According to r2SCAN+SOC, HfCuSi2 (P4/nmm, #129) has a calculated band gap of 0.00 eV.

According to LDA, the (10-10) surface of MgNi (P63/mmc) (4.3 Å film) has a calculated band gap of 0.00 eV.

According to HSE06, the (111) surface of AuCu3-type YTl3 (Pm-3m) (8.1 Å film) has a calculated band gap of 0.00 eV. In the lab, bulk YTl3 (L1_2, Pm-3m) shows a band gap of 0 eV (a metal, no gap).

At the PBEsol level, a (10-11) film of Fe3Ga2 (about 8 Å thick, with Cu for the outermost Fe) shows a calculated band gap of 0.00 eV.

At the HSE06 level, TbNi2P2 (I4/mmm) shows a calculated band gap of 0.00 eV.

At the HSE06 level, the Y2ZrCo2 (100) surface (Immm, #71) (5.6 Å film) shows a calculated band gap of 0.00 eV.

According to HSE06, ordered Hg0.2Zn0.8S0.2Te0.5Se0.3 (C2, #5) has a calculated band gap of 1.46 eV.

According to r2SCAN, MnFe7B8 (Cm, #8) has a calculated band gap of 0.00 eV.

According to rev-vdW-DF2, a sheet of TiSe2 (P63/mmc, #194) (3 layers) has a calculated band gap of 0.00 eV. As measured, TiSe2 (normal phase, 3 trilayers, P-3m1) has a band gap of 0.04 eV (few layers, film, 3 layers, 300 K, ARPES lineshape fitting).

At the HSE12 level, Mg2Ga (P63/mmc, #194) shows a calculated band gap of 0.00 eV.

According to PBEsol, CaPbGeO4 (Fdd2, #43) has a calculated band gap of 2.97 eV.

At the LDA level, HfSnGe2O8 (Cmmm) shows a calculated band gap of 1.88 eV.

At the r2SCAN+SOC level, the AuCu5 (10-10) surface (P-62m, #189) (7.8 Å film) shows a calculated band gap of 0.00 eV.

According to HSE06, Ba2ThAg2Se5 (C2/m, #12) has a calculated band gap of 1.81 eV.

At the optPBE-vdW level, the In3PSb2 (010) surface (Cm, #8) (13.4 Å film) shows a calculated band gap of 0.49 eV.

At the HSE06 level, the Cr8Rh (101) surface (I4/mmm, #139) (5.4 Å film) shows a calculated band gap of 0.00 eV.

At the r2SCAN level, the Sc2Fe3Si (10-10) surface (P63/mmc, #194) (8.5 Å film) shows a calculated band gap of 0.00 eV.

According to GW (G0W0 from r2SCAN), CdGa2SiAs4 (I-42m, #121) has a calculated band gap of 1.28 eV.

At the v2-sregTM level, Mg2La3Pt2AuIn (Amm2, #38) shows a calculated band gap of 0.00 eV.

At the HSE12s+SOC level, the PtZnIn (110) surface (F-43m, #216) (10.9 Å film) shows a calculated band gap of 0.00 eV.

According to HSE06, the ordered SrZr0.5Ti0.5O3 (100) surface (I4/m, #87) (5.6 Å film) has a calculated band gap of 5.06 eV.

At the HSE06 level, a (110) film of MgTaPt2 (about 12 Å thick) shows a calculated band gap of 0.00 eV.

At the HSE06 level, PdNi2Au3Sn6 (P-3m1, #164) shows a calculated band gap of 0.00 eV.

At the HSE06 level, Hf2CuSi4 (Cmcm, #63) shows a calculated band gap of 0.00 eV.